DFT results

When Ag₂HgSiS₄ (I-42m) is calculated with HISS, the calculated lowest direct bandgap is 2.164 eV.

We ran HSE06 on InAl₄As₂P₃ (R3m) and found that its calculated lowest direct bandgap is 2.644 eV.

We ran LDA on Ba2TiPbO6 (Fm-3m) and found that its calculated lowest direct bandgap is 1.577 eV.

We ran optB88-vdW on In₄AlGaN₆ (Pm) (uniaxial [100] strain of +2%) and found that its calculated lowest direct bandgap is 0.170 eV.

When SnCdZn₆Se₈ (P-42m) is calculated with HSE06, the calculated lowest direct bandgap is 1.756 eV.

When CsO₃Cl (R3m) (with the lattice vectors of CsO₃Br) is calculated with HSEsol, the calculated lowest direct bandgap is 7.265 eV.

We ran DSH on Ba₂ScO₃F (P4/nmm) (with the lattice vectors of Ba₂YO₃F) and found that its calculated lowest direct bandgap is 6.847 eV.

When Mo0.25W0.75S2 (alloy, P63/mmc) is measured, the optical gap is 1.9 eV (1 layer, reflectance contrast at room temperature). We ran rVV10 on MoW3S8 (P-6m2) and found that its calculated lowest direct bandgap is 1.606 eV.

We ran PBEsol0 on Ag2GaScS4 (I-4) and found that its calculated lowest direct bandgap is 3.687 eV.

When Rb₃CdH₅ (I4/mcm) (biaxially strained by +2.4% in the (001) plane) is calculated with r2SCAN, the calculated lowest direct bandgap is 3.664 eV.

Experiment gives Mg2GeO4 (spinel, Fd-3m) an optical gap of 5.1 eV (film, spectroscopic ellipsometry). We ran QSGW on Mg2GeO4 (Fd-3m) and found that its calculated lowest direct bandgap is 7.449 eV.

When CsAgPbF6 (P312) is calculated with DD-r²SCANH+SOC, the calculated lowest direct bandgap is 6.273 eV.

We ran HSE06+D3 on C2F4 (P21/c) (at 2 GPa) and found that its calculated lowest direct bandgap is 6.735 eV.

When rhombohedral BaBiO₃ (biaxially strained by +1.5% in the (11-20) plane) is calculated with HSE06 (remark: doubtful: the cells may differ in a second way, such as a distortion that only some of them made, so their differences needn't come from the stated change), the calculated lowest direct bandgap is 2.035 eV and the E(ε) − E(0) is 1.651 meV/atom.

Experimentally, BeO (P63mc) has a band gap of 10.6 eV. When bromellite (BeO) is calculated with revM11, the calculated lowest direct bandgap is 15.72 eV.

Measurements on unstrained Sb2S3 (Pnma) find a smallest direct gap of 1.72 eV (single crystal, optical absorption). We ran HSE06+D3 on orthorhombic Sb₂S₃ (uniaxial [001] strain of -1%) and found that its calculated lowest direct bandgap is 1.984 eV, its E(ε) − E(0) is 0.280 meV/atom and its tension-positive uniaxial stress is -0.352 GPa.

When WAlO₄ (C2/m) (biaxially strained by -0.5% in the (010) plane) is calculated with DD-r²SCANH, the calculated lowest direct bandgap is 2.917 eV.

When Li₃Mg₂BiO₆ (C2/m) is calculated with HSE06, the calculated lowest direct bandgap is 4.143 eV.

When MgAl₂SnO₆ (P-3m1) is calculated with DD-RSH-CAM+SOC, the calculated lowest direct bandgap is 3.221 eV.

When Cd₃Hg₂S₅ (I-4m2) is calculated with LDA, the calculated lowest direct bandgap is 0.463 eV.

When Ga₃AlN₃P (R3m) is calculated with HISS, the calculated lowest direct bandgap is 1.437 eV.

We ran r2SCAN on C₉Si (R3m) and found that its calculated lowest direct bandgap is 3.578 eV.

When Cs₅ClI₄ (Immm) (with the lattice vectors of Rb₅ClI₄) is calculated with HSE06, the calculated lowest direct bandgap is 5.169 eV.

Experimentally, C (Fd-3m) has a smallest direct gap of 7.3 eV (diamond). We ran HSE12s on cubic diamond (C) and found that its calculated lowest direct bandgap is 7.225 eV.